Task: estimate the r2SCAN result for Ta2MoC3 (C2/m) (-1.5% uniaxial strain along [001]).
Answer: longest Ta bond length in the first coordination shell 2.259 Å and avg. transverse strain εT 0.393 %

Q: What does LDA give for CsNC (Amm2) (remark: without LO-TO splitting)?
A: The highest optical phonon frequency at Γ is 2117 1/cm.

Q: What does MACE-MPA-0 (machine-learned potential) give for AgCo2Sn (Pmm2)?
A: The V/N is 15.1 A^3/atom.

Q: What does GFN1-xTB (tight binding) give for fluorite-type cobalt disilicide (Fm-3m, No. 225) (+2% uniaxial strain parallel to [111])?
A: The V/N is 13.8 A^3/atom.
Experiment gives unstrained CoSi2 (Fm-3m) a volume of 12.87 Å³/atom (diffraction).

Task: estimate the HSE06@PBE result for calcium chloride (CaCl2) (Fm-3m, No. 225) (sheared by +1.12% between the [110] and [001] axes).
Answer: theoretical E_gap 6.41 eV
Experiment gives unstrained CaCl2 (Pnnm) a band gap of 10.5 eV (single crystal, XPS and quantum yield).

Q: What does LDA give for an isolated sheet of gallium selenide (GaSe) (uniaxial strain εxx = +0.5%, x ∥ shortest lattice vector) (remark: without LO-TO splitting)?
A: The highest optical phonon frequency at Γ is 315 1/cm.

Q: What does revPBE give for CdHgSSe (R3m) (-1% biaxial strain in the (0001) plane) (remark: without LO-TO splitting)?
A: The highest optical phonon frequency at Γ is 258 1/cm.

Q: What does PBE+D3 give for Se5Te4 (P1, No. 1) (P1-ordered, unlike-pair fraction 22%)?
A: The theoretical E_gap is 0.00 eV.